We ran r2SCAN meta-GGA on cubic La12Co6Bi (space group Im-3, No. 204) and found that its cell volume per atom is 28.2 Å³ per atom.
When rhombohedral Ce2Co15Al2 (space group R-3m, No. 166) is calculated with r2SCAN meta-GGA, the cell volume per atom is 13.0 Å³ per atom.
When WRu3Si2 (space group P4/mmm) is calculated with r2SCAN meta-GGA, the cell volume per atom is 13.1 Å³ per atom.
We ran r2SCAN meta-GGA on La2AgIn8 (space group P4/mmm) and found that its cell volume per atom is 26.3 Å³ per atom.
We ran r2SCAN+rVV10 on tetragonal La3AuN (space group P4/mbm, No. 127) and found that its cell volume per atom is 25.1 Å³ per atom.
We ran r2SCAN+rVV10 on monoclinic Cs2AmCl8 (space group C2/m, No. 12) and found that its cell volume per atom is 33.8 Å³ per atom.
We ran r2SCAN meta-GGA on rhombohedral Na3Pu3VS8 (space group R-3m, No. 166) and found that its cell volume per atom is 23.8 Å³ per atom.
We ran r2SCAN meta-GGA on SiO2 (space group I-42d) and found that its cell volume per atom is 14.9 Å³ per atom. When SiO2 (P3221) is measured, the volume is 12.56 Å³/atom (298 K, diffraction).
We ran r2SCAN meta-GGA on monoclinic Y2Zr4Ga3C3 (space group C2/c, No. 15) and found that its cell volume per atom is 17.8 Å³ per atom.
We ran r2SCAN meta-GGA on monoclinic Sr2Ca2IrO6 (space group C2, No. 5) and found that its cell volume per atom is 13.8 Å³ per atom.
When monoclinic MnWMoO6 (space group Pc, No. 7) is calculated with r2SCAN+U, the cell volume per atom is 11.6 Å³ per atom.
When monoclinic Ba2As2Te5 (space group P21, No. 4) is calculated with r2SCAN+rVV10, the cell volume per atom is 34.7 Å³ per atom.
We ran r2SCAN+rVV10 on tetragonal K7O2Cl3 (space group I4/mmm, No. 139) and found that its cell volume per atom is 27.6 Å³ per atom.
We ran r2SCAN+rVV10 on monoclinic C6H4Br2 (space group P21/c, No. 14) and found that its cell volume per atom is 13.2 Å³ per atom. Experiment gives C6H4Br2 (P21/c) a volume of 13.79 Å³/atom (150 K, diffraction).
When orthorhombic CrHPO3·2H2O (space group P212121, No. 19) is calculated with r2SCAN+U, the cell volume per atom is 9.7 Å³ per atom.
When orthorhombic BaZn (space group Cmcm, No. 63) is calculated with r2SCAN meta-GGA, the cell volume per atom is 34.9 Å³ per atom.